Calculated properties

beta-Zn2V2O7 (C2/m) by r2SCANh => mean atomic volume 12.1 A^3/atom [experiment: volume 12.71 Å³/atom (diffraction)]
Lu2S3 (No. 62) by r2SCAN+rVV10 => mean atomic volume 20.1 A^3/atom
Ba2ZrTiS6 (No. 7) by r2SCAN+rVV10 => mean atomic volume 23.5 A^3/atom
LiBa3LuSi2N6 (Cc) by r2SCAN => mean atomic volume 16.7 A^3/atom
KScO2 (No. 166) by r2SCAN => mean atomic volume 13.7 A^3/atom
Zr2V2C3 (No. 12) by r2SCAN => mean atomic volume 12.4 A^3/atom
Th2Sc2SnSiC (No. 12) by r2SCAN => mean atomic volume 22.9 A^3/atom
MgCN2 (R-3m) by HSE06 => mean atomic volume 10.9 A^3/atom
NaHf3N4 (No. 166) by PBEsol => mean atomic volume 12.2 A^3/atom
BaCa7W8O32 (P-4) by r2SCANh => mean atomic volume 13.4 A^3/atom
2H-NbTe2 (No. 194), non-spin-polarized by r2SCAN+rVV10 => mean atomic volume 27.4 A^3/atom [experiment: NbTe2 (C2/m): volume 26.20 Å³/atom (diffraction)]
rock-salt InN (No. 225) by r2SCAN+rVV10 => mean atomic volume 12.5 A^3/atom [experiment: InN (P63mc): volume 15.39 Å³/atom (diffraction)]
Cu9Al (Amm2) by r2SCAN => mean atomic volume 11.7 A^3/atom
CuGeO3 (Pmmn) by r2SCAN+U+rVV10 => mean atomic volume 12.6 A^3/atom [experiment: CuGeO3 (Pmma): volume 11.98 Å³/atom (diffraction)]
Cs2NaY4CuTa8O28 (C2) by HSE06 => mean atomic volume 14.7 A^3/atom
CaCdIn(OH)S3 (No. 156) by HSE06+D3 => mean atomic volume 19.0 A^3/atom
Zr33PdAu11C30 (No. 143) by r2SCAN => mean atomic volume 14.2 A^3/atom
ScHf3C3N (No. 221) by r2SCAN => mean atomic volume 12.2 A^3/atom
Sr2NiIrO6 (Pmn21) by r2SCAN+U => mean atomic volume 12.2 A^3/atom
Sn3V4O16 (P-1) by r2SCAN => mean atomic volume 13.6 A^3/atom
W2ReGa (P4/nmm) by r2SCAN => mean atomic volume 15.1 A^3/atom
LaY2O4 (R-3m) by r2SCAN => mean atomic volume 14.7 A^3/atom
MnNi2CdSn (No. 156) by r2SCAN => mean atomic volume 16.2 A^3/atom
Ca5Pt2ICl (I4/mcm) by r2SCAN => mean atomic volume 28.4 A^3/atom
Bi3ScS6 (Ia-3) by r2SCAN+rVV10 => mean atomic volume 25.9 A^3/atom
BaY3Pt4 (Pmn21) by r2SCAN => mean atomic volume 23.8 A^3/atom
LaTi6N9 (No. 162) by r2SCAN => mean atomic volume 12.3 A^3/atom
BaPbAl4O2(BO3)4 (No. 2) by r2SCAN => mean atomic volume 12.9 A^3/atom
KMg3SbTe2 (No. 194) by r2SCAN => mean atomic volume 33.2 A^3/atom
Cu2CdSi3Se8 (C2) by r2SCAN => mean atomic volume 23.9 A^3/atom
Ca4Cd3ZnHf8O24 (No. 26) by r2SCAN => mean atomic volume 12.5 A^3/atom
Tm2V2O7 (No. 4) by r2SCAN+U => mean atomic volume 11.1 A^3/atom